compound & symmetry & case & functional & remark & result & experiment \\
\hline
Al₄Zn₄Mg₅(101) slab & I4/m & 11.3 Å thin film & DFT-LDA & - & electronic density of states near the Fermi level (within about 0.2 eV) 0.346 states/eV per atom & - \\
CoIrRu₂(112̄0) slab & P6̄m2 & 5.3 Å thin film & GGA-PBEsol & - & net magnetic moment μ 0.43 μB per atom & - \\
PdCaGe(010) slab & P2₁/c & 11.4 Å thin film & DFT-LDA & - & vacuum work function 3.37 eV & - \\
NiCaSi₃(100) slab & I4mm & 8.1 Å thin film & DFT-LDA & - & vacuum work function 4.04 eV & - \\
MoHfSi(101̄0) slab & P6̄2m & 18.2 Å thin film & r²SCAN & - & vacuum work function 4.09 eV & - \\
orthorhombic PtSi & Pnma & Cu substituting for Pt, 25% Cu & r²SCAN & - & cell parameter a 5.486 Å; lattice constant b 3.585 Å; cell length c 5.978 Å; avg. dopant–NN distance (10 neighbors) 2.627 Å; volume change per atom -2.531 % & - \\
RuZr₄ & I4/m & neutral ruthenium-on-zirconium antisite, 25 atoms/cell & r²SCAN & - & electronic density of states near the Fermi level (within about 0.4 eV) 0.941 states/eV per atom & - \\
TeAsCl & P3m1 & 2D slab, 3 layers thick & PET-MAD-S 1.6+D3(BJ) (machine-learned potential) & - & cleaving energy 0.54 J/m² & - \\
MgScPt4Si2 & Amm2 & Au substituting for Pt (site 2 of 2), 1 in 12 & DFT-LDA & - & electronic density of states near the Fermi level (within about 0.4 eV) 0.298 states/eV per atom & - \\
Co₂La & Fd3̄m & substitutional rhodium on the cobalt site, with 25% rhodium & GGA-PBEsol & - & max. atomic spin moment m_s 0.760 μB & - \\
EuPdP & P63/mmc & - & GGA-PBEsol & - & cell parameter a 4.109 Å; cell length c 8.100 Å & a = 4.15, c = 8.112 Å (Ni2In type) \\
ordered Mg₀.₅Zn₀.₅S(112̄0) slab & P3m1 & 5.8 Å thin film & HSE & - & mean distance to the closest neighbouring atom 2.317 Å; slab thickness d between the centres of the outermost atoms 4.194 Å; smallest interatomic separation 2.249 Å & - \\
LaBiO3 & Pnma & (100) surface, 6.5 Å film & r²SCAN & - & CBM depth below vacuum 2.66 eV & - \\
monoclinic ZrO₂ & P2₁/c & substitutional gallium on the zirconium site, 1 out of 8 & r²SCAN & - & calculated maximum bandgap in the neighbourhood of the Fermi energy 3.582 eV; calculated HOMO-LUMO gap 0.519 eV & undoped ZrO2 (P21/c): band gap 5.3 eV \\
MoNb₅(110) slab & P4/mmm & 4.6 Å thin film & r²SCAN & - & surface energy 2.39 J/m² & - \\
SnCu₂LaSb & - & (110)-oriented film, approximately 9 Å in thickness, {100}-oriented in the parent tetragonal frame, gold in place of the outermost copper & BLYP & - & calculated energy band gap 0.00 eV & - \\
MgPd6Zn5 & Cmmm & (010) surface, 6.1 Å film & GGA-PBEsol & - & surface energy 1.58 J/m² & - \\
Mo₂CrCN₂ & P6̄m2 & substitutional sulfur on the nitrogen site, 1 out of 8 & r2SCAN+rVV10 & doubtful: the cells may be in different spin or electronic states, so their differences needn't come from the stated change & substitution energy 0.53 eV & - \\
SrRhZn & Pnma & (010) surface, 9.0 Å film & r²SCAN & - & mean distance to the closest neighbouring atom 2.648 Å; slab thickness d between the centres of the outermost atoms 7.658 Å; smallest interatomic separation 2.434 Å & - \\
SrCaHgP2 & Cmc21 & - & r²SCAN & - & E_form -1.02 eV/atom & - \\
PtCaP(001) slab & P2₁3 & 9.3 Å thin film & r2SCAN+SOC & - & vacuum work function 3.91 eV & - \\
Al₂Ni₃Co₃Nb₄ & Pm & - & r²SCAN & - & ρ 8.194 g/cm³; mean distance to the closest neighbouring atom 2.480 Å; cell parameter a 4.857 Å; lattice constant b 7.647 Å; cell length c 4.881 Å; β angle of the conventional unit cell 119.5 degrees & - \\
Zr₅Sb₃Se & P6₃/mcm & substitutional phosphorus on the antimony site, 1 out of 12 & HSE & - & electronic density of states near the Fermi level (within about 0.4 eV) 0.465 states/eV per atom & - \\
In₅Ag₂Sr & Immm & - & GGA-PBEsol & - & V/N 24.5 A^3/atom & - \\
Fe3Al & I4/mmm & (100) surface, 4.0 Å film & r²SCAN & - & electronic density of states near the Fermi level (within about 0.2 eV) 0.737 states/eV per atom; degree of spin polarisation around E_F -36.89 %; max. atomic spin moment m_s 2.754 μB & - \\
Hf₄C₂AsSe(112̄0) slab & P6̄m2 & 5.1 Å thin film & r²SCAN & - & mean distance to the closest neighbouring atom 2.330 Å; slab thickness d between the centres of the outermost atoms 4.120 Å; smallest interatomic separation 2.169 Å & - \\
HfLi₂Cl₆ & - & substitutional selenium on the chlorine site in a sheet, 1 out of 24 & r²SCAN & - & CBM depth below vacuum 6.14 eV & - \\
Ru₂MnAs(110) slab & Fm3̄m & 6.3 Å thin film & HSE & - & calculated energy band gap 0.00 eV & - \\
Al₃Ti & - & (111)-oriented film, about 11 Å thick, with iridium in place of the outermost aluminum & r²SCAN & - & vacuum work function 4.32 eV & - \\
InSbSSe₂ & P3m1 & 2D slab, 2 layers thick & rVV10 & - & calculated energy band gap 0.44 eV & - \\
Zn₅Pd₆Y(010) slab & Cmmm & 18.5 Å thin film & r²SCAN & - & vacuum work function 4.33 eV & - \\
ordered Ga₂Se₁.₅S₀.₅Te & Cm & - & GGA-PBEsol & - & isotropic shear modulus μ (Hill approximation) 17.12 GPa; E_VRH 41.69 GPa; Γ-point frequency of the computational cell's topmost phonon branch 338.2 cm⁻¹; formation energy referenced to the I41md phases of Ga₂Se₂Te and Ga₂S₂Te 0.214 meV atom⁻¹; ν (Hill average) 0.218; aggregate compressional wave velocity V_P 3.120 km s⁻¹ & - \\